Computed values

We ran PBEsol on the (11$\bar{2}$0) CoYO$_{3}$ surface in R$\bar{3}$c (5.3 Å thick layer) and found that its IP is 4.93 eV.

We ran PBEsol on a neutral C vacancy in LaCo2C2 in I4/mmm (25-atom cell, from the pure elements) and found that its energy of formation is 0.71 eV.

When CuTlSe2 in I-42d is calculated with r²SCAN, the volume is 25.7 Å³ per atom. As measured, it has a volume of 24.81 Å³/atom (diffraction).

We ran r²SCAN on Sn at the Pb position in Pb$_{2}$Ag$_{5}$O$_{6}$ in P$\bar{3}$1m (1 out of 4) and found that its substitution energy is -2.17 eV.

We ran HSE06@PBE on the (11-20) surface of AlInO3 in R3c (5.2 Å film) and found that its computed smallest valence-to-conduction band gap at the same k-point is 3.124 eV.

When the (100) Ge$_{5}$Sn surface in I$\bar{4}$m2 (H-capped slab of thickness 8.2 Å) is calculated with MACE-MPA-0 (machine-learned potential), the excess energy per unit surface area vs. the bulk and free H$_{2}$ molecules is 0.331 J/m^2.

We ran PBEsol on a neutral Ca vacancy in CaSrF4 in R-3m (24-atom cell) and found that its average outward displacement of the defect's nearest neighbors is 0.186 Å and its max. displacement of host atoms is 0.200 Å.

When the (111) L12 Pt$_{3}$Mn surface (15.6 Å thick layer) is calculated with PBEsol, the mean nearest-neighbor separation is 2.716 Å, the vertical distance between the film's topmost and bottommost nuclei is 13.46 Å and the shortest interatomic distance d$_{min}$ is 2.684 Å.

When a sheet of Bi2Te3 in R-3m (2 layers) is calculated with LDA, the electron affinity χ is 4.64 eV. Measurements on Bi2Te3 (R-3m) find an electron affinity of 5.2 eV.

When HSnPO$_{3}$ in Cc is calculated with HSE06@PBE, the computed energy gap is 4.33 eV.

We ran PBE on the (11$\bar{2}$0) NiAs-type CuSn surface (6.2 Å thick layer) (remark: doubtful: it includes the strain energy of another functional's geometry) and found that its specific surface energy is 0.80 J/m^2.

When a neutral vacant Al site (site 4 of 5) in Al$_{5}$InN$_{6}$ in Cm (36 atoms per supercell, pure elements as reference) is calculated with LDA (remark: doubtful: it includes the strain energy of another functional's geometry), the energy of formation is 9.56 eV.

When a freestanding sheet of YCl in R$\bar{3}$m (3-layer slab) is calculated with PBE+D3(BJ), the electronic density of states at the Fermi level N(E$_{F}$) is 2.074 states/eV per atom.

When a substitutional P dopant in diamond cubic Si in Fd$\bar{3}$m (x_P = 3.12%) is calculated with PBEsol, the cell length a is 5.425 Å, the ⟨d$_{NN}$⟩ (dopant site, 4-fold coordination) is 2.334 Å and the change in average atomic volume is -0.868 %.

We ran r²SCAN on InCdScO$_{4}$ in R3m and found that its directional harmonic mean hole mass ⟨1/m$_{h}$*⟩⁻¹ is 2.175 m₀.

When the (11$\bar{2}$0) Al$_{2}$Tl$_{2}$AuCo surface in R$\bar{3}$m (6.3 Å thick layer) is calculated with PBE, the specific surface energy is 0.81 J/m^2.

When the (101) TlSe-type InTlTe$_{2}$ surface in I4/mcm (10.7 Å thick layer) is calculated with LDA, the mean nearest-neighbor separation is 2.869 Å, the vertical distance between the film's topmost and bottommost nuclei is 8.792 Å and the shortest interatomic distance d$_{min}$ is 2.627 Å.

When a (11-20) film of Ga2NAs (about 7 Å thick (on the ordered crystal's own axes), with Sb for the outermost As) is calculated with HSE06, the electron affinity χ is 3.86 eV.

When the (11$\bar{2}$0) ordered Cd$_{0.2}$Zn$_{0.8}$S surface in R3m (7.7 Å thick layer) is calculated with PBEsol, the electron affinity χ is 3.80 eV.

We ran PBEsol on the (11$\bar{2}$0) B$_{2}$NP surface in R3m (5.8 Å thick layer) and found that its mean nearest-neighbor separation is 1.573 Å, its vertical distance between the film's topmost and bottommost nuclei is 5.458 Å and its shortest interatomic distance d$_{min}$ is 1.433 Å.

When the (11-20) surface of MgZnO2 in R-3m (7.6 Å film) is calculated with PBE, the electron affinity χ is 4.16 eV.

We ran PBE on SnCdAsP in I2$_{1}$2$_{1}$2$_{1}$ and found that its volumetric mass density is 5.044 g/cm³, its mean nearest-neighbor separation is 2.597 Å, its cell length a is 6.054 Å, its cell parameter along the b axis is 6.121 Å, its c-axis length is 11.97 Å and its average distance from As to its 4 nearest neighbors is 2.661 Å.

When Cu at the Au position (next to 9 Au and 3 Sn) in SnAu$_{5}$ in R32 (x_Cu = 5%) is calculated with r²SCAN (remark: doubtful), the density of states within about 0.4 eV of the Fermi energy is 0.245 states/eV per atom.

When In at the Zn position (site 2 of 2) in ordered Cd$_{0.4}$Zn$_{0.6}$O in I$\bar{4}$m2 (x_In = 16.7%) is calculated with PBEsol, the cell length a is 3.389 Å, the ⟨d$_{NN}$⟩ (dopant site, 4-fold coordination) is 2.083 Å and the change in average atomic volume is 3.804 %.